PET-OMAD-S (machine-learned potential) run on Ge₃N₈Si₃ (P6̄), (0001) plane strained biaxially by +3% finished: average volume per atom = 11.9 Å³/atom
PBEsol+D3 run on AuKO₆Se (P312), at 12 GPa finished: average volume per atom = 12.4 Å³/atom
LDA run on Cd₅Se₂Te₃ (R3̄m) finished: average volume per atom = 24.4 Å³/atom
PBE run on Co₅Ga₄HoMn₄ (I4/mcm) finished: average volume per atom = 13.7 Å³/atom
GFN1-xTB (tight binding) run on 2H-S₂W (P6₃/mmc) (remark: doubtful: it relaxed to a cell whose proportions differ from the given one's by over 8%) finished: average volume per atom = 17.1 Å³/atom [lab value: volume 17.68 Å³/atom (diffraction)]
r2SCAN+rVV10 run on Mo3ReSe8 (Pmm2) finished: average volume per atom = 20.6 Å³/atom
rigid-ion Morse (force field) run on GeO₄Ti (F4̄3m) finished: average volume per atom = 22.0 Å³/atom
PET-MAD-S 1.6 (machine-learned potential) run on hcp Cd (remark: doubtful: it relaxed to a cell whose proportions differ from the given one's by over 8%) finished: average volume per atom = 22.3 Å³/atom [lab value: volume 21.59 Å³/atom (diffraction)]
PBE run on Mn5Al2B2C (R-3m) finished: average volume per atom = 10.8 Å³/atom
PET-OMat-S (machine-learned potential) run on ZrPd6Ge3Si3 (P-6m2) finished: average volume per atom = 16.2 Å³/atom
PBE+D3(BJ) run on Bi₂Sc₂Se₃ (R3̄m) finished: average volume per atom = 26.0 Å³/atom
SevenNet-0 (machine-learned potential) run on CuSn4AuBi4 (C2), +1.6% biaxial strain in the (001) plane finished: average volume per atom = 28.4 Å³/atom